DFT results

Compound	Symmetry	Case	Functional	Remark	Ionization potential [eV]	measured
GaAlO3	-	(100) film, with a thickness of about 12 Å, orientation given in the ordered crystal's own axes	HSE06@PBE	-	8.19	-
α-MgCl2	R-3m	sheet, 2-layer slab	HSE06@PBE	-	9.18	-
BiSbSe3	Pnma	(1 0 0) face, slab thickness = 5.8 Å	PBEsol	-	5.34	-
GaBAsSb	R3m	(11-20) face, slab thickness = 3.8 Å	WC	-	5.03	-
Ga2SeTe	-	sheet	PBEsol	doubtful	5.43	-
CdGeBr6	R3	sheet, 2-layer slab	LDA	-	6.82	-
3R-MoSSe	R3m	sheet, 2-layer slab	revTPSS	doubtful	4.49	-
NaSbO2	C2/c	(0 0 1) face, slab thickness = 8.7 Å	PBEsol	-	4.65	-
Cd3SSe2	Imm2	(1 0 0) face, slab thickness = 6.5 Å	r2SCAN	-	5.95	-
InAlP2	Pmn21	(1 0 0) face, slab thickness = 6.0 Å	PBEsol	-	5.54	-
GaAl3N4	Cm	(0 1 0) face, slab thickness = 7.8 Å	PBEsol	-	5.75	-
Ta2O5	Cmmm	(0 1 0) face, slab thickness = 6.5 Å	r2SCAN+rVV10	-	5.86	-
InP	-	(110) film, with a thickness of about 12 Å	PBE	-	5.16	-
HfTiO4	P-421m	(100) surface, 9.5 Å film	HSEsol	-	8.74	-
Zn2SeTe	P3m1	(11-20) face, slab thickness = 6.2 Å	RPBE	-	5.50	-
BiSbTe3	P21/m	sheet, 2 layers	HSE06@PBE	-	4.87	-
alpha-GeTe	-	(11-20) face, slab thickness = 4.2 Å	HSE06@PBE	-	4.83	-
Bi3SbO4Br4	-	sheet	r2SCAN	doubtful	6.76	-
WMoS4	Pmma	sheet, 1 layer	LDA	-	6.06	-
AlAsN2O	Cc	(010) surface, 5.8 Å film	HSE06@PBE	-	7.07	-
CsI	Fm-3m	(001) surface, 3.8 Å film	r2SCAN	-	5.57	CsI (Pm-3m): ionisation energy = 6.45 eV (photoelectric threshold)
wurtzite ZnO	P63mc	(10-10) surface, 11.4 Å film	LDA	-	6.23	ionisation energy = 7.82 eV ((10-10) face)
Ge2SSe	-	point defect Va(S)^0 in a sheet, 32-atom supercell	PBEsol	-	4.44	-
Li2BiNbO6	R-3	(11-20) face, slab thickness = 5.3 Å	r2SCAN	-	7.05	-
TeO3	R-3c	(11-20) face, slab thickness = 12.6 Å	PBE+D4	-	8.64	-
r-BN	-	sheet, 5-layer slab	TPSS	doubtful	5.29	-
HfSiC2	R3m	(11-20) face, slab thickness = 9.8 Å	r2SCAN	-	3.79	-
2H-MoTe2	-	sheet, 4-layer slab	rev-vdW-DF2	-	4.99	MoTe2 (P63/mmc): ionisation energy = 4.9 eV ((0001) face, photoemission)
Cs2PtH3F3	Fmm2	(1 1 0) face, slab thickness = 12.4 Å	HSE06	-	6.33	-
rock-salt PbTe	Fm-3m	(1 1 0) face, slab thickness = 18.6 Å	PBE	-	4.78	PbTe (Fm-3m): ionisation energy = 5 eV (photoemission threshold)
Pb3C2Ge	P3m1	(11-20) surface, 6.0 Å film	PBE	-	3.69	-
LiBiO3	R-3c	(11-20) face, slab thickness = 8.2 Å	PBE	-	7.20	-